Calculated properties

According to PET-OMat-S (machine-learned potential), InZn₂ [I4/mmm] has a cell volume per atom of 19.4 A^3/atom.
At the HSEsol level, Hf₃TaN₃ [R3m] shows a N(E) within ~0.2 eV of EF of 0.268 states/eV per atom.
According to DFT-HSE06, CaIr₂B₂ [Fddd] has a cell volume per atom of 14.5 A^3/atom. Experimentally, it has a volume of 14.59 Å³/atom (diffraction).
At the DFT-r2SCAN level, CsYSnCl₆ [P312] (-1.5% (0001) biaxial strain) (remark: without LO-TO splitting) shows a highest phonon wavenumber at q = 0 (without LO–TO splitting) of 255 1/cm.
According to DFT-r2SCAN, MgSn2S3 [P-3m1] has an enthalpy of formation of -0.76 eV per atom.
According to DFT-r2SCAN, MgZn2O3 [Cc] has an average high-frequency dielectric constant of 3.695 and an orientationally averaged refractive index in the long-wavelength limit of 1.922.
At the DFT-r2SCAN level, Mg2Sc3Cu [P4/mmm] shows an enthalpy of formation of -0.12 eV per atom.
At the DFT-r2SCAN level, copper nitride [P6₃22] shows a lowest Γ-point phonon frequency excluding acoustic modes (imaginary reported as negative) of -56.94 1/cm.
At the HSE06+D3 level, H₄GeNCl₃ [R3] (P = 2 GPa) shows an a-axis lattice constant of 7.059 Å, a cell parameter along the c axis of 9.707 Å, a crystallographic density Dx of 2.343 g cm⁻³, a mean NN distance of 1.611 Å, a shortest Ge–neighbor distance in the first coordination shell of 2.382 Å and a maximum distance from Ge to its first-shell neighbors of 2.382 Å.
According to TASK, Ga₄CO₄ [I4̄] has a calculated minimum direct band gap of 3.579 eV.
According to DFT-r2SCAN, ordered Sc₀.₅Al₀.₅N [P3m1] (+2% (112̄0) biaxial strain) has a calculated minimum direct band gap of 3.445 eV.
According to DFT-r2SCAN, CaAuSb [P6₃mc] (under uniaxial strain of +2.4% in the [11̄00] direction, other dimensions fixed) has a N(E) within ~0.2 eV of EF of 0.035 states/eV per atom, an E_strained − E_unstrained of 5.964 meV per atom and a tension-positive uniaxial stress of 3.071 GPa.